Formula  Symmetry  Method  Bulk modulus [GPa]  experimental value
HfTiO4  P21212  r²SCAN+rVV10  221  HfTiO4 (columbite-type (alpha-PbO2), disordered cations, Pbcn): bulk modulus 147 GPa (ceramic, 300 K, high-pressure x-ray diffraction)